Within PBE, PtNiAl2 (space group P21) (-1.6% biaxial strain in the (010) plane) is found to have a calculated bandgap of 0.00 eV.

Within PET-OMat-S (machine-learned potential), Mn2HgCdS4 (space group P3m1, trigonal) (remark: not the ground state; without LO-TO splitting) is found to have an ω_max(Γ) of 298 cm-1.

C15 Bi2K (+1.2% biaxial strain parallel to (001)) was studied in PBE+D3(BJ) (remark: doubtful: the k-mesh, or the interpolation on it, may be too coarse), where its E_strain equals -0.135 meV per atom and its avg. in-plane stress (+ = tension) equals 0.114 GPa.

Within PBE, BeCu2Ni (space group P4/mmm, tetragonal) is found to have a volume per atom of 10.6 Å³/atom.

C1b SnPtMn was studied in PBE, where its volume per atom equals 20.1 Å³/atom. Experimentally, SnPtMn (F-43m) has a volume of 20.48 Å³/atom (diffraction).

TiCuKN2 (space group P-4m2, tetragonal) (+1% biaxial strain parallel to (001)) was studied in PBE0, where its calculated bandgap equals 2.69 eV.

Within PBEsol, Al4Sb3P (space group P-43m) is found to have a calculated smallest valence-to-conduction band gap at the same k-point of 0.871 eV.

Within SevenNet-0 (machine-learned potential), NbTaTi2Se8 (space group C2/m, monoclinic) (remark: without LO-TO splitting) is found to have an ω_max(Γ) of 274 cm-1.

Within PBEsol, Ta3Nb4C7 (space group C2/m) is found to have a heat of formation of -0.66 eV atom⁻¹.

A sheet of BiSbSeTe2 was studied in LDA, where its ionization potential equals 5.30 eV.

Al5GaP3As3 (space group P3m1, trigonal) was studied in r2SCAN, where its cell parameter a equals 3.941 Å, its c lattice constant equals 19.31 Å, its volumetric mass density equals 3.338 g/cm³, its mean nearest-neighbour (NN) spacing equals 2.396 Å, its shortest bond length from Al to its first coordination sphere equals 2.369 Å and its longest Al–neighbour distance in the first coordination sphere equals 2.455 Å.

Within PBE, CuAu-ordered Ga2PAs (space group P-4m2) is found to have a volumetric mass density of 4.580 g/cm³, a mean nearest-neighbour (NN) spacing of 2.421 Å, a cell parameter a of 3.976 Å, a c lattice constant of 5.626 Å and an average distance from the Ga site to its 4 nearest neighbors of 2.436 Å.

Sb3V3N8 (space group Pm) was studied in LAK (remark: doubtful), where its conduction-band effective mass equals 1.75 m0.

ZnPbSeTe (space group P3m1, trigonal) was studied in PBE (remark: without LO-TO splitting), where its ω_max(Γ) equals 187 cm-1.

Within WC, AlTiBi2O6 (space group P4/mmm, tetragonal) is found to have a mean density of states in a window of roughly ±0.2 eV centred on E_F of 0.287 states/eV per atom.

ZnCd3Se2Te2 (space group P3m1, trigonal) was studied in PBE (remark: without LO-TO splitting), where its ω_max(Γ) equals 201 cm-1.